DFT results

With PET-OMat-S+D3(BJ) (machine-learned potential), we obtain for C10H12N2O8S2 (P-1) (-1% biaxial strain in the (001) plane) an energy relative to the unstrained cell of 0.127 meV/atom and a mean in-plane stress, positive in tension of -0.160 GPa. Calculations on PtSn2VS8 (P2/m) with r2SCAN+rVV10 yield a volume of 21 Å³ per atom. Calculations on AuCl3 (gold(III) chloride) (P21/c) (+1.5% isotropic strain within the (001) plane) with PET-MAD-S 1.6+D3(BJ) (machine-learned potential) yield a volume of 26 Å³ per atom. When unstrained AuCl3 (P21/c) is measured, the volume is 26.81 Å³/atom (diffraction). Calculations on MnCd3S2Se2 (R-3m) with MACE-MPA-0 (machine-learned potential) yield an elastic constant C44 of 25.67 GPa, a Poisson's ratio (Hill average) of 0.323, a longitudinal speed of sound in a polycrystal of 4.153 km/s, a transverse speed of sound in a polycrystal of 2.122 km/s and an elastic Debye temperature of 254.6 K. With r2SCAN, we obtain for Al6Rh2NiCo2Ru (Pmm2) a lattice constant a of 2.939 Å, a lattice constant b of 5.831 Å, a lattice constant c of 8.677 Å, a density of 7.207 g/cm³ and a mean distance to the nearest neighbour of 2.499 Å. Calculations on GaCd3In4Zr8 (I4/mmm) (uniaxially strained by -1% along [001]) with r2SCAN yield a density of states within about 0.4 eV of the Fermi level of 0.685 states/eV per atom, an energy relative to the unstrained cell of 0.524 meV/atom and a uniaxial stress, positive in tension of -0.805 GPa. With HSE06, we obtain for Pb3GaIr4La2 (P-4m2) a volume of 22 Å³ per atom. With PET-OMat-S (machine-learned potential), we obtain for Mo2Ru3Co3 (Amm2) (remark: without LO-TO splitting) a highest zone-center phonon frequency of 267 cm⁻¹.